DFT results

r2SCAN predicts that monoclinic Fe2Co2Cu5Au3 (Cm) has a volume of 13.2 Å³/atom. r2SCAN gives orthorhombic EuAu (Cmcm) ((001) plane strained biaxially by -1.6%) a volume of 26.6 Å³/atom. r2SCAN gives tetragonal Mg2La2Sb2N (I4/mmm) a volume of 24.2 Å³/atom. PBEsol predicts that tetragonal Sc3Cu2Li (P4/mmm) has a volume of 17.9 Å³/atom. LDA predicts that trigonal MgHg5S2Te4 (P3m1) ((0001) plane strained biaxially by +2.4%) has a volume of 31.1 Å³/atom. MACE-MPA-0 (machine-learned potential) predicts that TiMoNbO6 (P-31c) (remark: not the ground state) has a volume of 11.9 Å³/atom. PBEsol predicts that monoclinic Cs3RbSn4Bi4 (Cm) has a volume of 41.7 Å³/atom. PBEsol predicts that tetragonal Ba2Sr2SiGe (P-4m2) has a volume of 38.6 Å³/atom. PBEsol predicts that ScGa2AlN4 (Pm) (at 6 GPa) has a volume of 11.5 Å³/atom. PET-MAD-S 1.6 (machine-learned potential) predicts that rhombohedral Mg2HfBiO6 (R3) ((0001) plane strained biaxially by -2.4%) has a volume of 11.6 Å³/atom. PBEsol predicts that LiAl2B6 (P6/mmm) has a volume of 8.3 Å³/atom. rev-vdW-DF2 predicts that Ge3Sb2Se2Te4 (R3m) has a volume of 28.1 Å³/atom. SevenNet-l3i5 (machine-learned potential) gives tetragonal CuGaOTe (P4/nmm) a volume of 16.0 Å³/atom. BEEF-vdW predicts that cubic VCd3 (Pm-3m) (-1% uniaxial strain parallel to [110]) (remark: not the ground state) has a volume of 20.9 Å³/atom. PET-OMat-S (machine-learned potential) predicts that tetragonal SrCu2O2 (I4_1/amd) ((001) plane strained biaxially by -1%) has a volume of 14.8 Å³/atom. PBEsol predicts that Na3In3Ga2N6 (P-6) has a volume of 14.4 Å³/atom. r2SCAN gives monoclinic Y3Pd2Zn4 (C2/m) a volume of 19.9 Å³/atom. PET-MAD-S 1.6 (machine-learned potential) predicts that tetragonal OsSn2 (I4/mcm) (-3% uniaxial strain parallel to [100]) has a volume of 19.4 Å³/atom. PET-OMat-S (machine-learned potential) predicts that cubic Cr6InSi (Pm-3) ((001) plane strained biaxially by +2%) has a volume of 13.1 Å³/atom. PET-OMat-S (machine-learned potential) predicts that rhombohedral ScIn3S6 (R-3) ((10-10) plane strained biaxially by +1%) has a volume of 22.7 Å³/atom. r2SCAN gives LiAg2SbSe4 (I-4) a volume of 26.7 Å³/atom. PBEsol gives gamma-Y2Si2O7 (P21/c) a volume of 12.8 Å³/atom. Experiment gives Y2Si2O7 (C2/m) a volume of 12.91 Å³/atom (100 K, diffraction). PBEsol gives trigonal TaW4MoAs6 (P3m1) (+0.8% uniaxial strain parallel to [0001]) a volume of 17.1 Å³/atom. MACE-MPA-0 (machine-learned potential) gives monoclinic HfZr2VN4 (C2) a volume of 11.4 Å³/atom.